DFT results

| Formula | Space group | System | Functional | Remark | Result | experiment |
|---|---|---|---|---|---|---|
| Au2AgIn2Sn | #115 | (001) biaxial strain, ε = -1.5% | r²SCAN+SOC | - | calculated E_gap 0.00 eV | - |
| Zr4HfGa | P4/mmm | - | PET-OMAD-S (machine-learned potential) | doubtful: it relaxed to a cell whose proportions differ from the given one's by over 8% | Γ-point frequency of the computational cell's topmost phonon branch 232.5 cm^-1 | - |
| K2SnNbO6 | #225 | - | HSE06 | - | density of states N(E) averaged over approximately E_F ± 0.2 eV 0.428 states/eV per atom | - |
| Ca2Pt3Si | #166 | - | PET-MAD-S 1.6 (machine-learned potential) | - | softest optical mode frequency at q = 0 (negative if unstable) 75.64 cm^-1 | - |
| Ru3Al5 | #10 | - | PBEsol | - | bulk elastic modulus 123 GPa | - |
| K2VBr3F | Immm | - | PBEsol | not the ground state | cell volume per atom 25.7 A^3/atom | - |
| silicon phosphide (SiP) | #164 | (0001) biaxial strain, ε = +1% | rev-vdW-DF2 | - | softest optical mode frequency at q = 0 (negative if unstable) 106.5 cm^-1 | - |
| HfZrGe2O8 | #8 | at 15 gigapascals | PBEsol | - | calculated E_gap 4.10 eV | - |
| AlB3N4 | #115 | - | HSE06 | without LO-TO splitting | highest phonon wavenumber at q = 0 (without LO–TO splitting) 1207 cm^-1 | - |
| Mg2GaGe | #5 | - | LDA | - | density of states N(E) averaged over approximately E_F ± 0.4 eV 0.218 states/eV per atom | - |
| Tl3VSe4 | I-43m | +1.5% biaxial strain in the (111) plane | PBEsol+DMFT | - | highest long-lived on-site d-electron moment in the paramagnetic (PM) phase 0.040 μ_B; maximum instantaneous local moment of a d shell 1.767 μ_B | - |
| LiHf2N3 | #164 | - | PBEsol | without LO-TO splitting | highest phonon wavenumber at q = 0 (without LO–TO splitting) 651 cm^-1 | - |
| Zr3MoC2N2 | P-6m2 | - | PBEsol | - | density of states N(E) averaged over approximately E_F ± 0.2 eV 0.241 states/eV per atom; G_Hill 150.6 GPa; VRH-averaged elastic modulus E 382.8 GPa; elastic constant C11 500.1 GPa; elastic constant C12 162.6 GPa; elastic constant C13 158.9 GPa | - |
| Mg3Zn2Se2Te3 | #160 | (10-10) biaxial strain, ε = +3% | DD-RSH-CAM | - | calculated minimum direct energy gap 2.098 eV | - |
| Zr3PtCu2Al3 | #189 | - | MS2 | - | ΔE_f -0.69 eV per atom | - |
| beta-digallium triselenide | - | (001) biaxial strain, ε = +0.8% | r2SCAN | - | total energy per atom referenced to zero strain 0.775 meV/atom; avg. in-plane stress (+ = tension) 0.605 GPa | - |
| Pb4GeSn3 | #38 | under biaxial strain of -2.4% in the (010) plane, other dimensions fixed | PET-MAD-S 1.6 (machine-learned potential) | - | total energy per atom referenced to zero strain 12.35 meV/atom; avg. in-plane stress (+ = tension) -2.381 GPa | - |
| Li5Cu3 | #123 | - | LDA | - | density of states N(E) averaged over approximately E_F ± 0.2 eV 0.371 states/eV per atom | - |
| In4HfO8 | #12 | - | PBEsol | without LO-TO splitting | highest phonon wavenumber at q = 0 (without LO–TO splitting) 721 cm^-1 | - |
| full-Heusler YPd2Sn | - | at 5 gigapascals | SOGGA | - | softest optical mode frequency at q = 0 (negative if unstable) 82.98 cm^-1 | - |
| B4N2PAs | #156 | +2.25% shear, axes [11-20] and [0001] | PBEsol | without LO-TO splitting | highest phonon wavenumber at q = 0 (without LO–TO splitting) 987 cm^-1 | - |
| Ti2W | I4/mmm | -1.5% biaxial strain in the (001) plane | HSE06 | - | density of states N(E) averaged over approximately E_F ± 0.2 eV 1.096 states/eV per atom; ⟨v_F⟩ 3.506 10⁵ m/s; total energy per atom referenced to zero strain 4.709 meV/atom; avg. in-plane stress (+ = tension) -3.296 GPa | - |
| MgSc2HfO6 | R-3 | - | PBEsol | - | G_Hill 72.52 GPa; VRH-averaged elastic modulus E 181.8 GPa; elastic constant C11 344.0 GPa; elastic constant C12 118.9 GPa; elastic constant C13 43.10 GPa | - |
| BaMgPt2In | #22 | - | PBEsol | - | cell volume per atom 22.8 A^3/atom | - |
| ZrIr2Ga | I4/mmm | - | HSE06 | - | cell volume per atom 15.7 A^3/atom | - |
| WTaCu2 | #187 | - | optB88-vdW | doubtful: it includes the strain energy of another functional's geometry | ΔE_f 0.36 eV per atom | - |
| Ba2SbNbO6 | #12 | - | MACE-MPA-0+D3(BJ) (machine-learned potential) | - | cell volume per atom 15.6 A^3/atom | - |
| yttrium orthovanadate (YVO4) | #141 | uniaxial strain ∥ [001]: +1% | HSE06 | - | calculated minimum direct energy gap 4.406 eV | unstrained YVO4 (zircon, I41/amd): band gap = 3.8 eV (single crystal, optical absorption and reflectance) |
| Ga2Al2N3P | #156 | uniaxial strain ∥ [1-100]: +1.6% | PBEsol | doubtful | electrical resistivity at 300 K 32.1 μΩ·cm | - |
| IrAg3 | #65 | same cell size and shape as IrRh3 | r2SCAN | - | calculated E_gap 0.00 eV | - |
| Al2Tl2SSe3 | #156 | - | PET-OMAD-S (machine-learned potential) | - | cell volume per atom 22.3 A^3/atom | - |
| PdPt3Se4 | #12 | - | rev-vdW-DF2 | - | calculated E_gap 0.00 eV | - |